PET-MAD-S 1.6 (machine-learned potential) gives monoclinic LiC2N2Br in C2/m an atomic volume of 17.8 Å³ per atom.

r²SCAN gives rhombohedral Al3Ga2PSb4 in R3m an atomic volume of 27.3 Å³ per atom.

HSE06 predicts that monoclinic potassium lanthanum yttrium oxide (K2LaYO4) in P2/m (applied [010]–[001] shear of +3.38%) has a computed Eg^dir of 5.077 eV.

PBEsol gives cubic titanium gold nitride (Ti3AuN) in Pm-3m an elastic stiffness c44 of 64.33 GPa, a max. atomic spin moment ms of 0.129 Bohr magnetons, a Voigt-Reuss-Hill Poisson ratio ν_VRH of 0.329, a polycrystalline longitudinal sound velocity of 5.908 km/s, a transverse acoustic velocity vT in polycrystalline form of 2.986 km/s and an elastic Debye temperature θD of 416.9 K.

LDA predicts that rhombohedral Bi4SeTe5 in R-3m (+1.6% [1-100] uniaxial strain) (remark: doubtful: the gap is so narrow that the bands may be crossed or inverted) has a computed bandgap of 0.04 eV.

HSE06 predicts that orthorhombic intermetallic SrCuAl3 in Fmm2 has a computed bandgap of 0.00 eV.

PBEsol predicts that In2PbI6 in R3 has a lowest ω_opt(Γ) (< 0 if imaginary) of 31.49 cm^-1.

PBEsol gives rhombohedral rubidium potassium yttrium iodide (RbK2YI6) in R-3 a hole effective mass (harmonic mean over directions) of 0.886 m_0, a Voigt–Reuss–Hill shear modulus of 3.53 GPa, an isotropic Young's modulus in the Voigt–Reuss–Hill (VRH) scheme of 9.50 GPa, an elastic stiffness c11 of 16.45 GPa, an elastic stiffness c12 of 9.32 GPa and an elastic stiffness c13 of 7.86 GPa.

AM05 gives tetragonal copper silver chloride (CuAgCl2) in P-4m2 (remark: without LO-TO splitting) a highest-frequency Γ mode without LO–TO splitting of 230 cm^-1.

HSE06 gives monoclinic SnCdSiO5 in C2/c (under 16 GPa) a lowest ω_opt(Γ) (< 0 if imaginary) of 19.64 cm^-1.

PBEsol gives ZnO in F-43m (-2.4% uniaxial strain along [001]) an atomic volume of 11.8 Å³ per atom. Experimentally, unstrained ZnO (P63mc) has a volume of 11.90 Å³/atom (293 K, diffraction).

r²SCAN gives CuSbSe in Pmn21 a lattice parameter a of 3.847 Å, a unit cell dimension b of 5.267 Å, a c-axis length of 6.332 Å, a mass density of 6.841 g/cm³ and a nearest-neighbor distance averaged over all atoms of 2.570 Å.

r²SCAN-L gives trigonal Hf4Si2CN in P-3m1 a computed bandgap of 0.00 eV.

LDA gives cubic intermetallic MnAl in Pm-3m ((111)-plane biaxial strain: +2%, cell clamped out of plane) (remark: without LO-TO splitting) a highest-frequency Γ mode without LO–TO splitting of 348 cm^-1.

r²SCAN predicts that orthorhombic titanium molybdenum nitride (TiMoN2) in Amm2 (using the WMoN2 cell parameters) has a nearest-neighbor distance averaged over all atoms of 2.160 Å and a mean distance d_avg of the 6 nearest atoms from the Ti site of 2.200 Å.

HSE06+D3(BJ) predicts that trigonal TiHf2S2Se4 in P3m1 (-4.5% (0001) biaxial strain) has a computed bandgap of 0.00 eV.

PET-OMat-S (machine-learned potential) gives hexagonal strontium iridium arsenide (SrIrAs) in P6_3/mmc an elastic stiffness c44 of 25.41 GPa, a Voigt-Reuss-Hill Poisson ratio ν_VRH of 0.351, a polycrystalline longitudinal sound velocity of 3.736 km/s, a transverse acoustic velocity vT in polycrystalline form of 1.791 km/s and an elastic Debye temperature θD of 208.1 K.

r²SCAN predicts that trigonal BAl3N2As2 in P3m1 has a lowest ω_opt(Γ) (< 0 if imaginary) of -331.3 cm^-1.

HSE12 gives tetragonal Pd2SrSiSb in I4mm a lowest ω_opt(Γ) (< 0 if imaginary) of 44.96 cm^-1.

PET-OMat-S+D3(BJ) (machine-learned potential) predicts that trigonal sodium mercury indium bromide (NaHgInBr6) in P312 has a lowest ω_opt(Γ) (< 0 if imaginary) of 12.62 cm^-1.

PBEsol predicts that HfGa2 in Cmcm has a lowest ω_opt(Γ) (< 0 if imaginary) of 73.76 cm^-1.

HSEsol gives BaAu2Si2 in Fmmm a computed bandgap of 0.00 eV.

WC gives LiAgSe in Cmme (on the lattice of LiAgS) a computed bandgap of 1.32 eV.

LDA predicts that tetragonal intermetallic ZrCuAg2 in I4/mmm has an atomic volume of 16.2 Å³ per atom.